Simulation summary

1. lanthanum copper oxytelluride in P4/nmm, neutral La monovacancy, 32-atom supercell: HSE06 theoretical largest energy gap near the Fermi level 2.383 eV, theoretical energy gap between occupied and unoccupied states 0.000 eV [lab value: undoped LaCuOTe (P4/nmm): band gap = 2.4 eV (powder, optical measurement)]
2. strontium orthovanadate in R-3m, H on the O site (2-fold site), 1/16 substitution: r2SCAN net magnetic moment of the simulation cell (spin only) 1 μB, maximum atom-resolved spin moment 0.681 μB
3. Ga2Al2NP3 in R3m, (11-20) facet, 9.2 Å thick film: r2SCAN+D3(BJ) valence band maximum below the vacuum level 5.51 eV
4. Cu7PtAu in Imm2: r2SCAN density of states within about 0.4 eV of the Fermi energy 0.293 states/eV per atom, E_mix (ref. Pt8Au and Cu8Au, both Immm) -73.87 meV/atom
5. ordered WS1.5Te0.5 in R3m: r2SCAN+D3(BJ) isotropic shear modulus μ (Hill approximation) 39.59 GPa, Young's modulus (Voigt–Reuss–Hill average) 96.74 GPa, c11 226.4 GPa, c12 47.62 GPa, c13 13.70 GPa, c33 52.22 GPa
6. intermetallic Pt5Zn in P4/mmm, (110) facet, 9.7 Å thick film: vdW-DF3-opt2 (remark: doubtful) density of states within about 0.2 eV of the Fermi energy 1.238 states/eV per atom
7. beryllium mercury zinc telluride BeHgZnTe3 in Imm2, (010) facet, 4.3 Å thick film: MS1 valence band maximum below the vacuum level 5.01 eV
8. HgZnSSe in Pm, neutral S on the Se site (next to 3 Hg and 1 Zn), 32-atom supercell: DD-r2SCANH theoretical largest energy gap near the Fermi level 1.220 eV, theoretical energy gap between occupied and unoccupied states 1.220 eV